Simulation summary

formula & symmetry & case & method & volume [Å³/atom] & experiment \\
\hline
tungsten zinc oxide (W2ZnO4) & Fd-3m, cubic & - & HSE06 & 11.0 & - \\
MgIn2S2Te2 & C2 & - & PBEsol & 29.8 & - \\
intermetallic YRh & P6_3/mmc, hexagonal & - & r2SCAN & 22.1 & YRh (Pm-3m): volume = 19.77 Å³/atom (diffraction) \\
C5 Si2 Ti1 V2 & P3m1, trigonal & - & r2SCAN & 11.3 & - \\
cesium potassium niobium oxide (CsKNb2O6) & R3m, rhombohedral & - & r2SCAN+D3(BJ)-ATM & 14.0 & - \\
Ba4BiSb3O10 & P1 & - & r2SCAN & 18.4 & - \\
PtAu3 & P4/mmm & - & HSE12s & 16.9 & - \\
S & P3_221, trigonal & -0.75% strain applied along the [0001] axis & r2SCAN+D3(BJ) & 23.9 & unstrained S (Fddd): volume = 26.15 Å³/atom (293 K, diffraction) \\
silver indium tin antimonide (Ag4In3SnSb4) & Pm, monoclinic & - & r2SCAN & 24.0 & - \\
Bi1 Br4 Cd1 Cl2 In1 & C2, monoclinic & - & HSE06 & 35.9 & - \\
ZnInGaTe4 & I-4 & - & HSE06 & 32.5 & - \\
Br1 Cl3 K2 O2 Os1 & Fmm2, orthorhombic & - & MS0 & 25.1 & - \\
Hg3 S1 Se1 Te1 & Cm, monoclinic & - & Stillinger-Weber (force field) & 28.7 & - \\
intermetallic Ti2PtCuAl2 & P-6m2, hexagonal & - & TM & 14.8 & - \\
ordered Hf0.5Ti0.5Ge & R-3m, rhombohedral & - & HSE06 & 18.5 & - \\
As2 Ga6 In1 P5 & R3m, rhombohedral & - & PET-OMat-S (machine-learned potential) & 22.4 & - \\